{"formula": "InGaNSb(11-20)", "sg": "R3m", "case": "film 7.8 angstroms in thickness", "xc": "GGA-PBEsol", "ionization energy [eV]": 4.5}
{"formula": "Nb3Al5", "sg": "Pmmm", "xc": "GGA-PBEsol", "lattice constant a [Å]": 3.838, "lattice constant b [Å]": 4.026, "lattice constant c [Å]": 8.312}
{"formula": "rutile MgF2", "case": "Sb incorporated on the Mg sublattice, -2.4% biaxial strain in the (001) plane, 1/8 doping", "xc": "GGA-PBEsol", "lattice constant a [Å]": 4.514, "lattice constant c [Å]": 3.280, "mean distance from the doped site to its 6 nearest neighbours [Å]": 2.281, "change in volume per atom [%]": 5.584}
{"formula": "fcc Ag(1 1 1)", "case": "film 4.7 angstroms in thickness", "experiment": "Ag (Fm-3m): mean surface energy = 1.12 J/m² (at the melting point)", "xc": "SCC-DFTB (tight binding)", "surface energy [J/m2]": 1.0}
{"formula": "hexagonal Laves phase ScOs2", "case": "Zr incorporated on the Sc sublattice, 25% Zr-doped", "xc": "GGA-PBEsol", "density of states within about 0.4 eV of the Fermi level [states/eV per atom]": 0.917}
{"formula": "spinel NiCr2O4", "sg": "Fd-3m", "case": "neutral antisite Cr on the Ni sublattice, 28-atom cell, chemical potentials of the pure elements", "xc": "GGA-PBEsol", "formation energy [eV]": -0.6}
{"formula": "PbFCl-type BaFCl(1 0 0)", "case": "film 6.6 angstroms in thickness", "xc": "HSE06@PBE", "calculated smallest direct gap [eV]": 5.953}
{"formula": "Cd9Zn2HgS12", "sg": "Cm", "xc": "Stillinger-Weber (force field)", "shear modulus (Hill average) [GPa]": 37.93, "Young's modulus (Hill average) [GPa]": 95.04, "highest zone-centre vibration of the computed cell [cm⁻¹]": 420.0, "energy of mixing from Cd3ZnS4 and Cd3HgS4 in the Cm structure [meV/atom]": -0.956, "Poisson's ratio (Hill average)": 0.253, "longitudinal speed of sound in a polycrystal [km/s]": 4.794}
{"formula": "KRb3Se2Br6Cl6", "sg": "R3m", "case": "Sb incorporated on the Se sublattice (site 2 of 2), substituted fraction x = 1/4", "xc": "GGA-PBE", "remark": "doubtful: the moment doesn't fit the electron count, so bands are partly filled on this k-mesh", "net spin moment of the cell [μB]": 0.556, "largest spin moment on one atom [μB]": 0.101}
{"formula": "B2 YRh(1 1 0)", "sg": "Pm-3m", "case": "film 12.0 angstroms in thickness", "xc": "GGA-PBEsol", "surface energy [J/m2]": 1.4}
{"formula": "Ti3SnSi4S16", "sg": "I-4m2", "xc": "PBE+D3(BJ)", "density [g/cm³]": 2.817, "mean distance to the nearest neighbour [Å]": 2.223, "lattice constant a [Å]": 6.906, "lattice constant c [Å]": 21.94, "mean distance from Sn to its 4 nearest neighbours [Å]": 2.408, "mean distance from Ti to its 4 nearest neighbours [Å]": 2.258}
{"formula": "NiO(1 1 0)", "sg": "Fm-3m", "case": "film 4.5 angstroms in thickness", "xc": "rigid-ion Morse (force field)", "remark": "not the ground state", "surface energy [J/m2]": 2.1}
{"formula": "alpha-MgCl2", "sg": "R-3m", "case": "isolated sheet, layer number N = 1", "experiment": "bulk MgCl2 (R-3m): band gap = 7.5 eV (estimated from Cl K X-ray emission and absorption spectra)", "xc": "HSE06@PBE", "calculated smallest direct gap [eV]": 7.452}
{"formula": "h-WO3", "sg": "P6/mmm", "experiment": "WO3 (hexagonal, P6/mmm): optical gap = 3.17 eV (nanostructure, hydrothermal nanosheet film grown with 20% ethanol, UV-Vis Tauc plot)", "xc": "HSE06@PBE", "calculated band gap [eV]": 2.2}
{"formula": "Pd2GeSi(0 1 0)", "sg": "Pmc2_1", "case": "film 18.8 angstroms in thickness", "xc": "optB86b-vdW", "remark": "doubtful: it includes the strain energy of another functional's geometry", "surface energy [J/m2]": 1.8}
{"formula": "Cs2PtClF5", "sg": "I4mm", "xc": "r²SCAN", "static dielectric constant": 7}
{"formula": "BAl2P2As(1 0 0)", "sg": "Imm2", "case": "film 3.7 angstroms in thickness", "xc": "PBE0@PBE", "ionization energy [eV]": 6.6}
{"formula": "Pt3SSe3Te2", "sg": "P3m1", "case": "Sb incorporated on the Se sublattice (site 3 of 3), substituted fraction x = 1/12", "xc": "PBE+D3(BJ)", "substitution energy [eV]": 0.1}
{"formula": "zinc-blende AlAs(1 1 0)", "case": "film 8.1 angstroms in thickness", "experiment": "AlAs (F-43m): ionisation energy = 6 eV", "xc": "HSE", "ionization energy [eV]": 5.8}
{"formula": "zinc-blende GaP", "sg": "F-43m", "case": "(110) surface, 5.8 Å film", "experiment": "electron affinity = 3.74 eV ((110) face, photoemission ionisation energy less the band gap)", "xc": "PBE+D3(BJ)", "electron affinity [eV]": 4.9}
{"formula": "Hf2ZrTiNb2N6", "sg": "C2", "xc": "SCAN", "remark": "doubtful: it includes the strain energy of another functional's geometry", "formation energy [eV/atom]": -1.7}
{"formula": "zinc-blende InAs(1 1 0)", "case": "film 13.1 angstroms in thickness", "experiment": "surface energy = 0.43 J/m² (single crystal, (110) face, indentation)", "xc": "PET-MAD-S 1.6 (machine-learned potential)", "surface energy [J/m2]": 0.6}
{"formula": "NbSiC2", "sg": "P3m1", "case": "Zr substituting for Nb (site 1 of 2), 1 in 8", "xc": "r²SCAN", "lattice constant a [Å]": 3.235, "lattice constant c [Å]": 10.96, "mean distance from the doped site to its 4 nearest neighbours [Å]": 2.163, "change in volume per atom [%]": 1.042}
{"formula": "hexagonal-diamond Ge(10-10)", "case": "H-terminated 17.3 Å slab", "xc": "HSE", "remark": "doubtful: the step to a band edge, which was taken from another method's bands, may not hold here", "calculated band gap [eV]": 1.0}
{"formula": "MgZnTe2", "sg": "P3m1", "case": "As incorporated on the Te sublattice (site 5 of 6), 16.7% As-doped", "xc": "GGA-PBEsol", "lattice constant a [Å]": 4.320, "mean distance from the doped site to its 4 nearest neighbours [Å]": 2.593, "change in volume per atom [%]": -3.393}
{"formula": "MoSiC2", "sg": "P3m1", "case": "Ga incorporated on the Si sublattice (site 1 of 2), 25% Ga-doped", "xc": "r²SCAN", "lattice constant a [Å]": 3.152, "lattice constant c [Å]": 11.03, "change in volume per atom [%]": 2.605}
{"formula": "ScGaN2", "sg": "Pmn21", "xc": "AM05", "calculated band gap [eV]": 2.9}
{"formula": "SrNiO2", "sg": "Cmcm", "case": "Fe incorporated on the Ni sublattice, 25% Fe-doped", "xc": "GGA-PBEsol", "lattice constant a [Å]": 3.660, "lattice constant b [Å]": 16.02, "lattice constant c [Å]": 3.743, "mean distance from the doped site to its 4 nearest neighbours [Å]": 1.848, "change in volume per atom [%]": 0.854}
{"formula": "AlF3", "sg": "Pm-3m", "case": "neutral F vacancy, Al-rich limit, 32-atom supercell", "xc": "PET-OMat-S (machine-learned potential)", "formation energy [eV]": 2.1}
{"formula": "CaF2-type CoSi2(1 1 1)", "case": "film 18.6 angstroms in thickness", "xc": "GGA-PBE", "density of states within about 0.2 eV of the Fermi level [states/eV per atom]": 0.489}
{"formula": "beta-tin Si", "sg": "I4_1/amd", "case": "neutral interstitial N atom, 32-atom supercell", "xc": "GGA-PBEsol", "largest shift of a host atom [Å]": 0.421}
{"formula": "PtCuAl3", "sg": "P3m1", "xc": "PET-OMAD-S (machine-learned potential)", "shear modulus (Hill average) [GPa]": 62.28, "Young's modulus (Hill average) [GPa]": 159.3, "elastic constant C11 [GPa]": 195.5, "elastic constant C12 [GPa]": 85.10, "elastic constant C13 [GPa]": 63.37, "elastic constant C33 [GPa]": 271.1}